DFT results

[TASK] Sr₃As₄ in Fdd2: calculated E_gap = 1.23 eV
[r2SCAN] RbSb₂Se₄ in P-1: volume = 31.6 A^3/atom
[r2SCAN] Cs2BeO2 in P21/c, (011) surface: specific surface energy = 0.17 J/m²
[r2SCAN+rVV10] SrBiO₃ in P2₁/c: bulk modulus B0 = 125 GPa
[PBE0] cadmium ferrite (CdFe₂O₄): magnetization M = 0.00 μ_B/atom
[strained cells' stresses (r2SCAN)] ordered MgSe₀.₂S₀.₈ in I4/mmm: input longitudinal modulus for the AMSET calculation = 149 GPa
[r2SCAN] CaHgZn₂S₄ in I-42m: lattice thermal conductivity along the most conductive direction at 300 K (BTE, r2SCAN) = 1.88 W/(m·K)
[strained cells' levels (r2SCAN, without spin-orbit coupling)] NaMg(SO4)F·2H2O in P21/m: hole deformation potential Ξh = 1.7 eV
[r2SCAN+rVV10] Ge₂AsTe₆ in C2/c, (110) surface: ionization energy = 5.09 eV
[r2SCAN+U with the gap of HSE06, with independent particles] cupromolybdite (Cu₃Mo₂O₉): film extinction coefficient at 193 nm = 1.01, thin-film refractive index (n) at λ = 193 nm = 2.41
[r2SCAN with independent particles and HSE06's gap, where absorption reaches 1 per μm] spinel zinc indate in Fd-3m, gap: HSE06, wavelength: 589, thickness: 500 (remark: 0.50 eV above the gap): optical absorption edge taken at α = 1 μm⁻¹ = 3.59 eV
[r2SCAN+DMFT at 600 K with no U on the anions] titanium(III) nitride, double counting: following, bands: r2scan, kelvin: 600, wavelength: 633: band gap in the paramagnetic state (DMFT optics) = 0.0 eV, DMFT-calculated reflectivity R at λ = 633 nm = 82 %, α(633 nm) from DMFT = 57.3 per μm, ratio of DMFT to DFT optical spectral weight up to 0.5 eV = 89 %, DMFT solar absorptance of a flat metal surface = 25 %, light transmittance τv (10 nm film, DMFT) = 70.9 % [experiment: TiN (rock-salt (B1), Fm-3m): band gap 0 eV (a metal, no gap)]
[r2SCAN] MgAgAs in Pnma: volume = 18.9 A^3/atom [experiment: MgAgAs (F-43m): volume 20.25 Å³/atom (diffraction)]
[r2SCAN+U] TlMoF4 in C2/c: G = 16 GPa, E-modulus = 41 GPa
[r2SCAN] W₃Al₂Si₄ in C2, (001) surface: WF = 4.32 eV
[r2SCAN] ferrous tantalate in P4₂/mnm: calculated density = 8.21 g/cc, formation energy with respect to competing phases = -14 meV atom⁻¹, E_coh per atom = 6.92 eV/atom [experiment: density 7.9 g/cm³ (tapiolite)]
[r2SCAN+U] SrMnTeO₆ in P312: volume = 13.5 A^3/atom
[HSEsol] La2ZnO4 in Cmce: calculated E_gap = 3.16 eV
[HSE06] Th₃OsTe₂ in C2/m: magnetization M = 0.00 μ_B/atom
[r2SCAN] V₄W₃Al in Im-3m: magnetization M = 0.00 μ_B/atom
[r2SCAN] CaGdPd₂As₂ in Pmn2₁: E_form = -1.16 eV/atom
[r2SCAN+rVV10] Nd6ErTe8 in Fm-3m: E_form = -1.70 eV/atom
[r2SCAN] BaSrDySbO₆ in F-43m, (210) surface: specific surface energy = 1.47 J/m²
[HSE06] Ca2GaSnN in P4/mmm: volume = 20.7 A^3/atom
[the Boltzmann equation for a metal (r2SCAN, scaled by Ziman's formula, with PBEsol's spin-orbit correction)] Sc₃AuN in Imma: phonon-limited resistivity at 77 K from the Ziman formula (r2SCAN, including any spin-orbit correction) = 14.80 μΩ·cm
[r2SCANh] BeGa₂Te₄ in I-4: E_form = -0.46 eV/atom
[harmonic phonons (r2SCAN+rVV10, with PBEsol+U's Born charges)] Cs₂MnTe₂ in Ibam: r2SCAN wavenumber of the lowest Γ-point optical phonon (negative when imaginary) = 39 cm⁻¹, max. phonon frequency at q = 0 (r2SCAN, without NAC) = 193 cm⁻¹, DFT (r2SCAN) frequency of the lowest-lying period-doubling lattice mode (imaginary taken as negative) = 5 cm⁻¹, phonon ω_min (r2SCAN, negative if imaginary, else 0) = 0 cm⁻¹, highest frequency in the r²SCAN phonon dispersion = 197 cm⁻¹, average phonon frequency (r2SCAN) = 85 cm⁻¹
[r2SCAN+rVV10] Ta₃O₆N in Cm: magnetization M = 0.00 μ_B/atom
[r2SCAN, from the elastic constants] ZrTiInN in P-3m1: longitudinal elastic wave velocity of the polycrystalline aggregate = 6.21 km/s, polycrystalline shear wave velocity vs = 3.67 km/s, ΘD (elastic) = 481 K
[r2SCAN] ZnAlON in Pmc2₁, (010) surface: ionization energy = 5.72 eV
[r2SCAN] Ba3Cd5 in P63/mmc: phonon-limited resistivity along the most conductive direction at 300 K = 67.02 μΩ·cm
[r2SCAN] paraelectric lead bismuth niobate, (105) surface: specific surface energy = 0.68 J/m²